At the DFT (r2SCAN) level, ScFeGe in P-62m shows a highest magnetic moment on any atom of 2.79 Bohr magnetons, a spontaneous magnetization of 0.00 T, an absolute value of the spin polarization at EF of 0.00 % and a min(E_non-FM) − EFM of -9 meV per magnetic atom. When it is measured, the ordered moment is 0.53 μB (hexagonal Fe2P-type, single crystal, for Fe, 4 K, single-crystal neutron diffraction).

According to r²SCAN+rVV10 with HSE06 band edges, Fm-3m Pd(110) on F-43m AgI(110) (remark: this method failed a lab check: a barrier's change between two metals on one substrate) has an n-type Schottky barrier height of 2.19 eV and a p-type Schottky barrier height of 0.0815 eV.

According to DFT (r2SCAN), amorphous SiO2/HfO2 with a mixed-oxide dipole layer (75% U, 25% Ac) (remark: a learned potential made the glass) has a Vt shift of -0.412 V, a thickness increase of 3.92 angstrom and an energy difference ΔE per cation relative to the parent oxide crystal of -0.005 eV.

According to a dielectric-dependent hybrid with spin–orbit coupling, β-Al1.25In0.25Ga0.5O3/β-AlIn0.25Ga0.75O3 on β-Al1.25In0.25Ga0.5O3(001) has a ΔEc (β-AlIn0.25Ga0.75O3 relative to β-Al1.25In0.25Ga0.5O3) of -0.151 eV, a computed bandgap of β-Al1.25In0.25Ga0.5O3 of 6.00 eV and a computed bandgap of β-AlIn0.25Ga0.75O3 of 5.79 eV.